[rigid-ion Morse (force field)] MgTiO3 (P-1): V/N = 14.4 Å3/atom [experiment: MgTiO3 (R-3): volume 10.25 Å³/atom (diffraction)]
[vdW-DF] Cd5ZnS4Te2 (Pmm2, #25): V/N = 29.1 Å3/atom
[EAM (force field)] TiMo4 (R-3m, #166): V/N = 16.0 Å3/atom
[r2SCAN+D3(BJ)] ZnGePAs (Cc, #9): V/N = 20.8 Å3/atom
[GGA-PBEsol] BaMgSi (Pnma, #62): V/N = 26.7 Å3/atom [experiment: BaMgSi (P4/nmm): volume 27.88 Å³/atom (diffraction)]
[r²SCAN] TaNbO5 (Cm, #8) (remark: doubtful: it relaxed to a cell whose proportions differ from the given one's by over 8%): V/N = 17.3 Å3/atom
[GGA-PBEsol] Rh2Co3Ru (P-1, #2): V/N = 12.0 Å3/atom
[PET-OMat-S (machine-learned potential)] LaRhSn2 (P2_1/m, #11): V/N = 24.0 Å3/atom
[MACE-MPA-0 (machine-learned potential)] Hf2N2O (I4/mmm, #139): V/N = 17.5 Å3/atom
[MACE-MPA-0 (machine-learned potential)] Ba2Ir3RhGa10 (Cm): V/N = 20.8 Å3/atom
[rVV10] Zr2SnPt3Se6Te6 (Cm, #8): V/N = 26.5 Å3/atom
[HSE] SnZnHg2S4 (P-42m, #111): V/N = 26.1 Å3/atom
[r²SCAN] TaW3Mo2 (P4/mmm, #123): V/N = 16.1 Å3/atom
[r2SCAN+SOC] Zr4C2AsSe (P-6m2, #187): V/N = 16.5 Å3/atom
[r²SCAN] Ta4AuC2As (P-6m2, #187): V/N = 14.5 Å3/atom
[GGA-PBEsol] ScCu2Ag3 (Imm2, #44): V/N = 15.8 Å3/atom
[PET-OMAD-S (machine-learned potential)] Cd3La4Ge (P4/mmm) (remark: doubtful: it relaxed to a cell whose proportions differ from the given one's by over 8%): V/N = 27.7 Å3/atom
[GGA-PBEsol] ZrSn3O8 (I-42m, #121): V/N = 11.4 Å3/atom
[GGA-PBEsol] Sr2SeH2 (C2/m) (remark: doubtful: it relaxed to a cell whose proportions differ from the given one's by over 8%): V/N = 19.5 Å3/atom
[r²SCAN] ScAl4As3Se3 (Pmm2, #25): V/N = 25.4 Å3/atom
[GGA-PBEsol] MgAuZn2 (I4/mmm, #139): V/N = 15.5 Å3/atom
[WC] Cs4KAu5 (P4/mmm, #123): V/N = 33.7 Å3/atom
[r²SCAN] Ag2InGaTe4 (I-42m, #121): V/N = 32.3 Å3/atom
[HSE] CrWB8 (Pmmm, #47): V/N = 7.9 Å3/atom
[r²SCAN] Ag5Cu2 (R-3m, #166): V/N = 15.7 Å3/atom
[PET-OMat-S (machine-learned potential)] Hf4MoWPb2 (P4/mmm, #123) (remark: doubtful: it relaxed to a cell whose proportions differ from the given one's by over 8%): V/N = 21.1 Å3/atom
[GGA-PBEsol] Mg8HfZr3Pb4 (I4/mmm, #139): V/N = 21.5 Å3/atom
[PET-OMat-S (machine-learned potential)] YAgS2 (P3m1): V/N = 23.5 Å3/atom
[GGA-PBEsol] HfNbN (P4/nmm, #129): V/N = 13.8 Å3/atom
[GGA-PBEsol] 4H-barium ruthenate: V/N = 13.3 Å3/atom [experiment: BaRuO3 (R-3m): volume 13.78 Å³/atom (diffraction)]
[SevenNet-0 (machine-learned potential)] NpOSe (P4/nmm): V/N = 17.7 Å3/atom [experiment: volume 17.31 Å³/atom (100 K, diffraction)]
[r²SCAN] Sr2Ca4La (P3m1, #156): V/N = 45.8 Å3/atom